crystal & space group & system & functional & remark & highest optical phonon frequency at Γ [1/cm] & experiment \\
\hline
NbSe2 (niobium diselenide) & - & ultrathin sheet, +3.6% biaxial strain in its plane & MACE-MPA-0 (machine-learned potential) & without LO-TO splitting & 283 & - \\
CrMnBi2 & P-3m1 & - & PET-OMat-S (machine-learned potential) & without LO-TO splitting & 211 & - \\
C15 CaPd2 & - & at 3 GPa & SevenNet-l3i5 (machine-learned potential) & without LO-TO splitting & 250 & - \\
YPtBi (yttrium platinum bismuthide) & F-43m & +1.6% uniaxial strain along [001] & r2SCAN meta-GGA & without LO-TO splitting & 162 & - \\
NaCuSe & P4/nmm & -2.4% uniaxial strain along [110] & RPBE & without LO-TO splitting & 194 & - \\
CoNiCu & P3m1 & - & EAM (force field) & without LO-TO splitting & 271 & - \\
AgCuAl2 & Fm-3m & - & PET-OMat-S (machine-learned potential) & without LO-TO splitting & 222 & - \\
RbF (rubidium fluoride) & P6_3/mmc & - & MS2 & doubtful; without LO-TO splitting & 181 & RbF (Fm-3m): highest zone-centre phonon = 156 cm⁻¹ (far-infrared reflection) \\
PbSnSe2 & Pmm2 & on the lattice of PbSnS2 & DFT (PBE) & without LO-TO splitting & 125 & - \\
gray antimony (Sb) & - & -1.5% biaxial strain in the (0001) plane & DFT (PBEsol) & without LO-TO splitting & 137 & unstrained Sb (rhombohedral beta-antimony, R-3m): highest zone-centre phonon = 150.1 cm⁻¹ (Raman microscopy) \\
GeSe (germanium selenide) & - & ultrathin sheet & MACE-MPA-0 (machine-learned potential) & doubtful: it relaxed to a cell whose proportions differ from the given one's by over 8%; without LO-TO splitting & 222 & - \\
hexagonal rubidium antimonide & - & -4.5% uniaxial strain along [1-100], other dimensions held & MACE-MPA-0 (machine-learned potential) & without LO-TO splitting & 98 & - \\